r²SCAN predicts that ScBP2 (P-3m1) has a DOS near EF (about ±0.2 eV) of 0.432 states/eV per atom.

LAK predicts that ScB3N4 (Imm2) (at 3 GPa) has a DOS near EF (about ±0.2 eV) of 0.177 states/eV per atom.

PBEsol gives Mo6Ti (Fmmm) a DOS near EF (about ±0.2 eV) of 0.724 states/eV per atom.

PBEsol predicts that Al2CuCo (Cmme) (+1.5% (001) biaxial strain) has a DOS near EF (about ±0.2 eV) of 0.123 states/eV per atom, a strain energy of 6.483 meV atom⁻¹ and a ⟨σ∥⟩ (tension positive) of 5.293 GPa.

PBE+D3(BJ) gives SnSTe (P63mc) a DOS near EF (about ±0.2 eV) of 0.664 states/eV per atom.

LDA predicts that InTiO3 (R3c) has a DOS near EF (about ±0.2 eV) of 0.543 states/eV per atom.

PBE predicts that D022 Ni3Ta (I4/mmm) (pressurized to 6 GPa) has a DOS near EF (about ±0.2 eV) of 0.361 states/eV per atom and a Fermi velocity averaged over the Fermi surface of 4.520 10⁵ m/s.

LDA (VWN) gives FeCoPdNi (Pmmm) a DOS near EF (about ±0.2 eV) of 0.784 states/eV per atom, a spin polarisation of the electronic states near the Fermi level of -58.18 % and a max. atomic spin moment ms of 2.808 μ_B.

AM05 predicts that MnFe3 (P2/m) has a DOS near EF (about ±0.2 eV) of 1.065 states/eV per atom, a Fermi velocity averaged over the Fermi surface of 2.514 10⁵ m/s, a spin polarisation of the electronic states near the Fermi level of 43.28 % and a max. atomic spin moment ms of 2.175 μ_B.

PBEsol gives ScGaAl2As4 (I4/mmm) (on the lattice of ScInAl2As4) a DOS near EF (about ±0.2 eV) of 0.442 states/eV per atom.

LAK gives MoVN2 (P3m1) a DOS near EF (about ±0.2 eV) of 0.401 states/eV per atom.

optB88-vdW gives Ga2Sr (P6/mmm) (-4.5% uniaxial deformation along [1-100]) a DOS near EF (about ±0.2 eV) of 0.431 states/eV per atom, a Fermi velocity averaged over the Fermi surface of 5.719 10⁵ m/s and a uniaxial stress (tension positive) of -5.185 GPa.

RPBE gives NbZrSr2O6 (Amm2) (pressurized to 2 GPa) (remark: doubtful) a DOS near EF (about ±0.2 eV) of 0.233 states/eV per atom.

LDA predicts that ScRuBi2O6 (R3) has a DOS near EF (about ±0.2 eV) of 0.461 states/eV per atom, a spin polarisation of the electronic states near the Fermi level of -76.47 % and a max. atomic spin moment ms of 0.721 μ_B.

LDA (VWN) predicts that ordered ReSe0.5Te1.5 (P3m1) has a DOS near EF (about ±0.2 eV) of 1.046 states/eV per atom.

PBEsol gives Ti3WC4 (R-3m) (+1% (0001) biaxial strain) a DOS near EF (about ±0.2 eV) of 0.281 states/eV per atom, a strain energy of 3.724 meV atom⁻¹ and a ⟨σ∥⟩ (tension positive) of 5.906 GPa.

PBE gives Cu4Ag2Ni (I4mm) a DOS near EF (about ±0.2 eV) of 0.358 states/eV per atom.

PBE gives Zr2HfCN2 (P3m1) (-3% (11-20) biaxial strain) a DOS near EF (about ±0.2 eV) of 0.275 states/eV per atom, a strain energy of 38.21 meV atom⁻¹ and a ⟨σ∥⟩ (tension positive) of -17.34 GPa.

AM05 predicts that Cr2Te3 (R-3) has a DOS near EF (about ±0.2 eV) of 0.351 states/eV per atom, a spin polarisation of the electronic states near the Fermi level of 42.88 % and a max. atomic spin moment ms of 2.796 μ_B. As measured, Cr2Te3 (trigonal, Cr-deficient NiAs-type, P-31c) has an ordered moment of 2.6 μB (for Cr, neutron diffraction).

PBE gives NiLiCaP2 (I-4m2) a DOS near EF (about ±0.2 eV) of 0.259 states/eV per atom.

PBEsol predicts that PtTiSiP (P4/nmm) has a DOS near EF (about ±0.2 eV) of 0.473 states/eV per atom.

PBE gives Pt2In3Ga (P-4m2) (at 1.5 GPa) a DOS near EF (about ±0.2 eV) of 0.402 states/eV per atom.

PBE gives InSbSe2 (P3m1) (in the AuSbSe2 lattice) a DOS near EF (about ±0.2 eV) of 0.956 states/eV per atom and a Fermi velocity averaged over the Fermi surface of 2.828 10⁵ m/s.

LDA predicts that SnAuCuAg (F-43m) has a DOS near EF (about ±0.2 eV) of 0.219 states/eV per atom and a Fermi velocity averaged over the Fermi surface of 11.30 10⁵ m/s.

PBEsol predicts that TaZrGe2 (Immm) has a DOS near EF (about ±0.2 eV) of 0.458 states/eV per atom and a Fermi velocity averaged over the Fermi surface of 5.904 10⁵ m/s.

PBEsol gives AlRhAgPt (Pmmm) a DOS near EF (about ±0.2 eV) of 0.777 states/eV per atom and a Fermi velocity averaged over the Fermi surface of 3.497 10⁵ m/s.

PBEsol gives ordered InGa0.5Al0.5Se3 (R3) (+3% uniaxial deformation along [0001]) (remark: doubtful) a DOS near EF (about ±0.2 eV) of 0.023 states/eV per atom.

r²SCAN predicts that IrPtNi2Si4 (Pm) (+0.5% uniaxial strain along [001]) has a DOS near EF (about ±0.2 eV) of 0.259 states/eV per atom, a strain energy of 0.239 meV atom⁻¹ and a uniaxial stress (tension positive) of 1.041 GPa.

GFN1-xTB (tight binding) gives ordered Sn0.5Si1.5GeC (Pmm2) (+1.6% (001) biaxial strain) a DOS near EF (about ±0.2 eV) of 0.169 states/eV per atom, a strain energy of 4.034 meV atom⁻¹ and a ⟨σ∥⟩ (tension positive) of 2.289 GPa.

PBE gives MoOS (Cmmm) a DOS near EF (about ±0.2 eV) of 0.490 states/eV per atom.

PBE predicts that Sn2Li2C3 (R3m) (+0.8% (0001) biaxial strain) has a DOS near EF (about ±0.2 eV) of 0.358 states/eV per atom, a strain energy of 1.226 meV atom⁻¹ and a ⟨σ∥⟩ (tension positive) of 1.486 GPa.

r²SCAN+rVV10 predicts that VCrS2Se2 (P3m1) has a DOS near EF (about ±0.2 eV) of 0.114 states/eV per atom, a spin polarisation of the electronic states near the Fermi level of -41.39 % and a max. atomic spin moment ms of 1.022 μ_B.